First-principles data

DFT-r2SCAN gives a (001)-oriented surface of scandium manganese silicide (Sc$_{4}$Mn$_{4}$Si$_{7}$) in I4/mmm a surface energy of 1.74 J/m².
r2SCAN+rVV10 gives Ag2HgSiSe2S2 in C2 a density of 5.93 g/cm³, an energy above competing phases of 43 meV/atom and a cohesive energy of 3.28 eV/atom.
r2SCAN+rVV10 predicts that TiSCl in Pmmn has a formation energy of -1.79 eV per atom.
DFT-r2SCAN predicts that zirconium niobium indium carbide (Zr$_{8}$Nb$_{7}$InC$_{16}$) in P$\bar{1}$ has a density of 7.16 g/cm³, an energy above competing phases of 112 meV/atom, a cohesive energy of 7.40 eV/atom and a states at Fermi level of 0.25 per eV per atom.
r2SCAN+rVV10 gives GaCd$_{3}$SbTe$_{3}$ in R3m a bulk modulus of 44 GPa.
DFT-r2SCAN gives lanthanum scandium silicide (LaScSi) in I4/mmm a bulk modulus of 65 GPa.
r2SCAN+rVV10 predicts that cesium aluminum selenide (CsAlSe$_{2}$) in C2/c has a volume of 33.3 Å³ per atom.
DFT-r2SCAN gives intermetallic Fe$_{7}$Co$_{4}$Ga in Cmmm a magnetic moment of 2.12 μB per atom.
RPBE predicts that a (110)-oriented surface of tetrapalladium sulfide (Pd$_{4}$S) in P$\bar{4}$2$_{1}$c has a surface energy of 0.82 J/m².
r2SCAN+rVV10 predicts that lanthanum tin antimonide (La$_{2}$SnSb) in R$\bar{3}$m has a bulk modulus of 52 GPa.
DFT-r2SCAN gives magnesium niobate (MgNb$_{2}$O$_{6}$) in P2$_{1}$/c a formation energy of -2.96 eV per atom. Measurements on MgNb2O6 (Pbcn) find a formation enthalpy of -2576 kJ/mol (powder, DSC heat of reaction of MgO with Nb2O5).
the study of a defect (r2SCAN, along one configuration coordinate) predicts that Cu on Al's site in Al17O21N3 in P1 has a width of the defect's emission band at half its height, at 300 K of 0.68 eV and a defect's Huang-Rhys factor of 11.9.
r2SCAN+rVV10 predicts that scandium gallium oxide (Sc$_{3}$GaO$_{6}$) in R$\bar{3}$ has a bulk modulus of 193 GPa.
r2SCANh gives lutetium bismuth tantalum oxide (LuBi$_{3}$Ta$_{12}$O$_{36}$) in Cm a formation energy of -2.91 eV per atom.
RPBE predicts that a (210)-oriented surface of titanium platinum silicide (TiPtSi) in Pnma (slab: large) has an adsorption energy of F by RPBE of -1.515 eV.
DFT-r2SCAN predicts that the (20-21) surface of UCoGa in P-62m has a surface energy of 1.55 J/m².